compound; symmetry; case; method; remark; average volume per atom [Å³ per atom]; expt.
cubic F6 Fe1 K1 Rb2; #225; -; MACE-MPA-0+D3(BJ) (machine-learned potential); -; 17.9; volume = 17.44 Å³/atom (293 K, diffraction)
hexagonal Al3 Co2 Sm1; #191; under biaxial strain of +1.5% in the (0001) plane; SevenNet-l3i5 (machine-learned potential); -; 16.4; -
monoclinic Ni3 Pd3 Rb4 S8; #5; under biaxial strain of -1% in the (001) plane; r2SCAN meta-GGA; -; 23.4; -
GeZr3O8; C222; -; r2SCAN meta-GGA; -; 13.3; GeZr3O8 (I-42m): volume = 10.91 Å³/atom (diffraction)
KCuNbN2; P-4m2; -; DFT (PBEsol); -; 16.8; -
tetragonal Ba3 O9 Ti2 Zr1; #99; at 15 GPa; rigid-ion Morse (force field); -; 12.6; -
rhombohedral S1 V1; #166; -; DFT (PBE); -; 15.5; S1 V1 (P63/mmc): volume = 14.21 Å³/atom (diffraction)
cubic Ca3 F3 P1; #221; -; SevenNet-0 (machine-learned potential); -; 21.7; -
trigonal C1 Ge1 Sn2; #156; -; rev-vdW-DF2; -; 21.0; -
tetragonal O2 Si1; #139; at 6 GPa; DFT (PBEsol); -; 16.9; O2 Si1 (P3221) at ambient pressure: volume = 12.56 Å³/atom (diffraction)
1T-RhTe2; P-3m1; -; vdW-DF; doubtful: it relaxed to a cell whose proportions differ from the given one's by over 8%; 27.1; RhTe2 (Pa-3): volume = 22.27 Å³/atom (diffraction)
SiC; R-3m; -; vdW-DF-C09; -; 11.0; SiC (24-layer polytype, R3m): volume = 10.37 Å³/atom (diffraction)